Computed values

According to PBE+D3(BJ), hexagonal MoSSe in P63mc has a formation energy of -0.84 eV/atom.

According to DFT-LDA, FeCoNi in I4mm (-2% biaxial strain in the (100) plane) has a net magnetic moment of 1.54 μB/atom. When unstrained Fe0.333Co0.333Ni0.333 (alloy, Fm-3m) is measured, the saturation moment per atom is 1.702 μB (5 K, SQUID magnetometry).

At the DFT (PBE) level, cubic CoPt intermetallic in Pm-3m shows a volume of 13.7 Å³/atom. As measured, CoPt (P4/mmm) has a volume of 13.34 Å³/atom (diffraction).

According to r2SCAN+rVV10, cubic cesium platinum iodide in Fm-3m (+0.8% isotropic strain within the (111) plane) has a calculated smallest direct gap of 0.627 eV. In the lab, unstrained Cs2PtI6 (Fm-3m) shows an optical gap of 1.3 eV (powder, UV-vis-NIR with integrating sphere).

At the r2SCAN meta-GGA level, hexagonal rubidium vanadium chloride (RbVCl3) in P63/mmc (+2.25% isotropic strain within the (0001) plane) shows a largest spin moment on one atom of 2.649 μB, an energy relative to the unstrained cell of 2.894 meV/atom and a mean in-plane stress, positive in tension of 0.874 GPa. When unstrained RbVCl3 (P63/mmc) is measured, the ordered moment is 2.3 μB (for V, extrapolated to 0 K).

At the RPBE level, alpha-iron shows a volume of 11.8 Å³/atom. Experimentally, it has a volume of 11.77 Å³/atom (300 K, diffraction).

According to DFT (PBE), orthorhombic LaTaN2F2 in Cmc21 (shear strain of +3.38% between the [001] and [010] directions) has a calculated smallest direct gap of 2.632 eV.

At the DFT (PBE) level, trigonal tungsten niobium aluminum carbide (W3Nb3Al2C4) in P3m1 shows a calculated band gap of 0.00 eV.

At the DFT (PBE) level, rhombohedral SiSn in R3m shows a mean electron effective mass of 0.02 m_e.

According to DFT (PBE), tetragonal Te3MoO12 in P4/m has a volume of 13.4 Å³/atom.

According to r2SCAN+rVV10, hexagonal MoVP2Cl2 in P-6m2 has a density of states within about 0.2 eV of the Fermi level of 0.816 states/eV per atom.

According to DFT (PBEsol), tetragonal hafnium oxide in P42/nmc (shear strain of +4.5% between the [001] and [100] directions) has a calculated smallest direct gap of 4.727 eV. Measurements on unstrained HfO2 (monoclinic, P21/c) find a smallest direct gap of 5.61 eV (powder, 300 K, diffuse reflectance).

At the DFT-LDA level, orthorhombic palladium nickel silicide (PdNiSi2) in Pmn21 ((010) in-plane biaxial strain of +2%, no out-of-plane cell relaxation) shows a density of states at the Fermi level of 0.301 states/eV per atom, an energy relative to the unstrained cell of 12.50 meV/atom and a mean in-plane stress, positive in tension of 7.360 GPa.

According to DFT (PBE), zinc-blende gallium nitride (at p = 4.5 GPa) has a lattice constant a of 4.510 Å, a density of 6.061 g/cm³, a mean distance to the nearest neighbour of 1.953 Å and a mean distance from the Ga site to its 4 nearest neighbours of 1.953 Å. As measured, GaN (zincblende, F-43m) at ambient pressure has a density of 6.08 g/cm³. As measured, GaN (β, F-43m) at ambient pressure has a = 4.52 Å.

According to DFT (PBE), Co3SeSi2S in R3m has a volume of 13.3 Å³/atom.

According to PBE+U, monoclinic CrSO4F in C2/c has a largest spin moment on one atom of 2.900 μB.

According to DFT (PBEsol), tetragonal aluminum gallium phosphide (AlGaP2) in P4/mmm has a volume of 16.3 Å³/atom.

According to DFT (PBEsol), tetragonal BaAl4 intermetallic in I4/mmm (-1.5% isotropic strain within the (100) plane) has a density of states within about 0.2 eV of the Fermi level of 0.272 states/eV per atom.

According to DFT (PBE), CdGeN2 in R3m (-1% biaxial strain in the (0001) plane) has a calculated band gap of 0.00 eV.

At the DFT (PBEsol) level, trigonal indium gallium aluminum phosphide (InGaAlP3) in P3m1 shows a lowest optical phonon at the zone centre (negative if imaginary) of 56.98 cm⁻¹.

According to DFT (PBEsol), InAl2As3 in P3m1 has a volume of 24.6 Å³/atom.

According to EAM (force field), monoclinic Ni3Cu5 intermetallic in Cm (+2.25% isotropic strain within the (001) plane) has an energy relative to the unstrained cell of 6.410 meV/atom and a mean in-plane stress, positive in tension of 3.656 GPa.

At the DFT (PBE) level, trigonal vanadium platinum selenide (VPt3Se8) in P-3m1 (+2% uniaxial strain parallel to [1-100]) shows a net magnetic moment of 0.14 μB/atom.

According to DFT (PBEsol), tetragonal zirconium titanium nitride (ZrTiN2) in P4/mmm (+1.2% isotropic strain within the (001) plane) has a density of states within about 0.2 eV of the Fermi level of 0.437 states/eV per atom and a mean Fermi velocity of 7.042 10⁵ m/s.

At the PBE+D3(BJ) level, orthorhombic NaPBr4 in Cmcm shows a formation energy of -0.78 eV/atom.

According to DFT-LDA, cubic iron(II) oxide in F-43m (lattice fixed to that of FeN) has a density of states within about 0.2 eV of the Fermi level of 0.878 states/eV per atom, a mean Fermi velocity of 2.982 10⁵ m/s and a largest spin moment on one atom of 0.230 μB. Experimentally, FeO (Fm-3m) has an ordered moment of 4.03 μB (for Fe, for the composition Fe₀.₉₉O, at 8 K, by neutron diffraction, on a powder).

According to DFT (PBEsol), rhombohedral silver chromium disulfide in R3m (-1.5% uniaxial strain parallel to [1-100]) has a lattice constant c of 20.08 Å, a density of 5.374 g/cm³, a mean distance to the nearest neighbour of 2.366 Å, a shortest distance from S to its first shell of neighbours of 2.343 Å, a longest distance from S to its first shell of neighbours of 2.647 Å and a mean transverse strain of 0.419 %. Experiment gives unstrained AgCrS2 (rhombohedral, R3m) a = 3.498, c = 20.537 Å (300 K, hexagonal setting, neutron powder diffraction).

At the r2SCAN meta-GGA level, cubic tin zirconium titanium oxide (Sn2ZrTiO6) in Fm-3m shows a volume of 13.1 Å³/atom.

According to r2SCAN meta-GGA, NaY2FeO6 in R-3 (+3% uniaxial strain along [0001]) has a volume of 11.9 Å³/atom.

According to rVV10, rhombohedral GeBiSbTe4 in R-3m (uniaxial strain ∥ [1-100]: +2%, transverse dimensions constant) has a calculated band gap of 0.34 eV. Measurements on unstrained GeBiSbTe4 (trigonal, R-3m) find a band gap of 0.2 eV.

According to r2SCAN meta-GGA, rhombohedral bismuth indium gallium oxide (BiInGa2O6) in R-3 (R-3 ordered phase, 100% dissimilar pairs) has a hole mass (harmonic mean over directions) of 2.220 m_e.

According to DFT (PBE), rhombohedral Ga5P3As2 in R3m (lattice fixed to that of Al5P3As2) (remark: without LO-TO splitting) has a highest zone-center phonon frequency of 364 cm-1.